DFT results

- chromium disulfide (CrS2) (space group #164): r2SCAN+D3(BJ) near-Fermi-level density of states (DOS, window half-width ≈ 0.4 eV) 0.875 states/eV per atom
- RuCs2F2IBr3 (space group #42): HSE06 hybrid DFT calculated energy gap 2.30 eV
- rubidium bromide (RbBr) (space group #160): MS0 cell volume per atom 42.1 Å³/atom; vs expt.: RbBr (Fm-3m): volume = 40.65 Å³/atom (diffraction)
- Ba2SiSe4 (space group #11): DFT (PBEsol) cell volume per atom 29.3 Å³/atom
- ZnIrLa(100) surface (space group #62), 10.6 Å film: r2SCAN meta-GGA mean nearest-neighbor separation 2.690 angstrom, slab thickness between the outermost nuclei 9.977 angstrom, shortest interatomic contact 2.489 angstrom
- Ba2MgAs2 (space group Cmc21), (100) surface, 4.5 Å film: SCAN+rVV10 (remark: doubtful: it includes the strain energy of another functional's geometry) surface energy 0.68 J/m^2
- AgPd2Ti2(100) surface (space group #127), 14.8 Å film: HSE06 hybrid DFT (remark: doubtful: it includes the strain energy of another functional's geometry) surface energy 1.95 J/m^2
- Al4Ru5Ta (space group #123), Ir_Ru center (next to 4 Al, 6 Ru and 4 Ta), 1 in 20: N12 (remark: doubtful: it includes the strain energy of another functional's geometry) substitution energy E_sub -0.33 eV